DFT results

Within GGA-PBEsol, In4PSb3 [P3m1] (+1.6% biaxial strain in the (0001) plane) is found to have a volume of 33.0 Å³/atom. Within MACE-MPA-0 (machine-learned potential), alpha-diniobium carbide [Pnma] (+1.6% uniaxial strain along [010]) is found to have a volume of 14.1 Å³/atom. Within GGA-PBE, L10 TiGa (+2.4% biaxial strain in the (001) plane) is found to have a volume of 16.2 Å³/atom. In experiments on PdMn (P4/mmm), the volume is 14.84 Å³/atom (diffraction). Within GGA-PBEsol, PdMn [P-3m1] (remark: doubtful) is found to have a volume of 12.5 Å³/atom. Experiment gives unstrained AgPt3 (Pm-3m) a volume of 14.83 Å³/atom (diffraction). L12 AgPt3 [Pm-3m] (-4.5% uniaxial strain along [001]) was studied in GGA-PBE, where its volume equals 15.9 Å³/atom. Measurements on unstrained InN (P63mc) find a volume of 15.39 Å³/atom (diffraction). Within GGA-PBE, wurtzite indium nitride [P63mc] (-2.25% biaxial strain in the (0001) plane) is found to have a volume of 15.5 Å³/atom. Measurements on Se (P3221) find a volume of 27.26 Å³/atom (diffraction). Within PBE+D3(BJ), trigonal Se [P3221] is found to have a volume of 24.4 Å³/atom. WMoO6 [P21] (-1% biaxial strain in the (001) plane) was studied in GGA-PBEsol, where its volume equals 13.9 Å³/atom. Within r2SCAN meta-GGA, LuS2 [P4/nmm] is found to have a volume of 18.7 Å³/atom. Within vdW-DF, ZrNbC2 [P4/mmm] is found to have a volume of 12.5 Å³/atom. Within PET-OMat-S (machine-learned potential), In2NAs [R3m] (-1% biaxial strain in the (0001) plane) is found to have a volume of 22.0 Å³/atom. Experimentally, Zr3GeO8 (I-42m) has a volume of 10.91 Å³/atom (diffraction). Zr3GeO8 [I-42m] was studied in GGA-PBEsol, where its volume equals 10.9 Å³/atom. Within PET-OMat-S (machine-learned potential), NaPtInPb [F-43m] is found to have a volume of 21.4 Å³/atom. In5GaP6 [P-4m2] (+1% uniaxial strain along [001]) was studied in GGA-PBEsol, where its volume equals 24.5 Å³/atom. Within r2SCAN meta-GGA, PbGe4Se3Te2 [R3m] (+1.2% biaxial strain in the (0001) plane) is found to have a volume of 26.8 Å³/atom. SrCu2As2 [P-3m1] was studied in PET-OMAD-S (machine-learned potential), where its volume equals 20.0 Å³/atom.